First-principles data

Ga2Al2GeO8 (space group C2/m); DFT (r2SCAN); energy of formation: -2.5 eV/atom
alpha-tin selenide (space group Pnma), temperature: 600, bands: hse06, carriers: electrons, doping: 19; AMSET without the carriers' screening of phonons (r²SCAN's bands fitted to HSE06's, with spin-orbit coupling); Seebeck coefficient with 10¹⁹ electrons per cm³ at 600 K by AMSET: -209 μV/K; peak power factor with electrons at 600 K by AMSET: 13.5 μW/(cm K²); peak power factor with electrons at 600 K by AMSET along the best axis: 17.0 μW/(cm K²); ratio of the best axis's peak power factor with electrons at 600 K by AMSET to the worst axis's at that doping: 1.8; peak figure of merit with electrons at 600 K for an assumed lattice: 0.53
LiLuSn (space group F$\bar{4}$3m), temperature: 300, bands: hse06, carriers: holes, doping: 19; AMSET without the carriers' screening of phonons (r²SCAN's bands fitted to HSE06's, with spin-orbit coupling); share of polar phonons in the pure crystal's scattering of holes at 300 K: 59 %; rate at which polar phonons scatter holes in the pure crystal at 300 K: 65.5 per ps; Seebeck coefficient with 10¹⁹ holes per cm³ at 300 K by AMSET: 555 μV/K
Au$_2$InAlTe$_4$ (space group I$\bar{4}$); r²SCAN+rVV10; shear modulus: 18 GPa; Young's modulus: 48 GPa
B8 barium oxide; DFT (r2SCAN); density: 6.01 g/cm³; energy above competing phases: 121 meV/atom; cohesive energy: 5.07 eV/atom; vs observed: BaO (Fm-3m): density 5.992 g/cm³, cohesive energy 5.04 eV per atom (with the zero-point motion left in, extrapolated to 0 K, from enthalpies of formation and atomisation)
Cs3KHf2O6 (space group Ama2); r²SCAN, harmonic; lowest optical phonon at Γ (negative if imaginary) by r2SCAN: 26 cm⁻¹; highest phonon at Γ without the LO shift by r2SCAN: 712 cm⁻¹; lowest phonon among the waves that double the cell (negative if imaginary) by r2SCAN: 17 cm⁻¹; most imaginary phonon (negative, or 0 if there is none) by r2SCAN: 0 cm⁻¹; top of the phonon spectrum by r2SCAN: 734 cm⁻¹; mean phonon frequency by r2SCAN: 243 cm⁻¹
RbNaNb2Se4 (space group P21/m); r²SCAN+rVV10; bulk modulus: 62 GPa
NaTl$_2$ScF$_6$ (space group Fm$\bar{3}$m); DFT (r2SCAN); density: 6.22 g/cm³; energy above competing phases: -32 meV/atom; cohesive energy: 4.57 eV/atom
InGaTe5 (space group I-4), temperature: 600, bands: hse06, carriers: electrons, doping: 19; strained cells' levels (r²SCAN, without spin-orbit coupling); electrons' deformation potential: 1.2 eV
Zr$_5$Ge$_3$ (space group P6$_3$/mcm), (10$\bar{1}$2) surface; DFT (r2SCAN); surface energy: 1.8 J/m2
Sr4HgMn2O9 (space group P321); r²SCAN+U; largest atomic moment: 2.58 μB; magnetisation: 0.00 T; lead of parallel spins over the best other order: -11 meV per magnetic atom
RbIrTaO$_6$ (space group P4$_1$22), (101) surface; DFT (r2SCAN) (remark: may be polar); surface energy: 0.8 J/m2
CsFeF$_6$ (space group R$\bar{3}$); hybrid DFT (HSE06); energy of formation: -2.2 eV/atom
BaCo$_2$Al$_9$ (space group P6/mmm), (20$\bar{2}$1) surface, spin polarisation off; DFT (r2SCAN); surface energy: 1.4 J/m2
Zr$_2$CI$_2$ (space group R$\bar{3}$m), (0001) surface; r²SCAN+D4; surface energy: 0.1 J/m2
Ta$_7$MnFe$_8$Sb$_8$ (space group F$\bar{4}$3m); DFT (r2SCAN); volume: 17 Å³/atom
MoSb2O6 (space group Aea2); DFT (r2SCAN); volume: 14 Å³/atom; vs observed: MoSb2O6 (P-1): volume 14.04 Å³/atom (diffraction)
Li$_4$Bi$_3$ (space group Pmmm); r²SCAN, for the best-conducting or the mean polarisation (remark: above a zero of ε1 at 3.85 eV that is too damped to count); energy of the lowest plasmon for the best-conducting or the mean polarisation: 12.59 eV
PbBiFeTiO$_6$ (space group R3); r²SCAN+U; volume: 13 Å³/atom
Li$_3$Ba$_2$NbN$_4$ (space group C2/c), gap: HSE06, wavelength: 450, height: 90; MPB, on r²SCAN with the gap of HSE06; least pitch of two waveguides at 450 nm: 503 nm
Sc$_2$Ni$_2$SnTe (space group P$\bar{4}$m2), temperature: 300; r²SCAN+rVV10; lattice thermal conductivity along c at 300 K by the Boltzmann equation in r2SCAN: 11.65 W/(m K)
YNi$_2$CuZn$_2$ (space group Cmmm); phonons alone in r²SCAN, at 300 K; mean free path of electrons at 300 K in r2SCAN: 10.6 nm
K$_2$Na$_2$InAl$_3$Bi$_4$Sb$_{12}$ (space group Pm), temperature: 600, bands: hse06, carriers: electrons, doping: 19; perturbation theory (r²SCAN); electronic permittivity, as AMSET was given it: 13.4
PdSn$_3$O$_8$ (space group Cmmm); hybrid DFT (HSE06); net moment: 0.0 μB/atom
Ni$_3$O$_4$ (space group Cmmm); r²SCAN+U; energy of formation: -1.1 eV/atom
NaBiTe$_2$ (space group Fd$\bar{3}$m), (110) surface; DFT (r2SCAN); surface energy: 0.3 J/m2
Mg$_8$Ni$_3$Mn$_2$O$_{13}$ (space group Cm); r²SCAN+U; energy of formation: -2.5 eV/atom
Tl$_5$SrTiVS$_8$ (space group P2); r²SCAN+rVV10; net moment: 0.0 μB/atom
Zn$_3$AsI$_3$ (space group Pmm2); hybrid DFT (HSE06); calculated least direct gap: 2.55 eV
KMgPO4 (space group P21); DFT (r2SCAN); static permittivity: 7
ZnAs2 (space group P21/c), (120) surface; DFT (r2SCAN) (remark: perhaps lowered by a distortion); surface energy: 0.6 J/m2
Sc$_6$O$_5$ (space group C2/m), spin-orbit: if heavy; r²SCAN with the coupling to phonons; Sommerfeld coefficient γ in r2SCAN, with any correction for spin-orbit coupling: 20.55 mJ/(mol K²)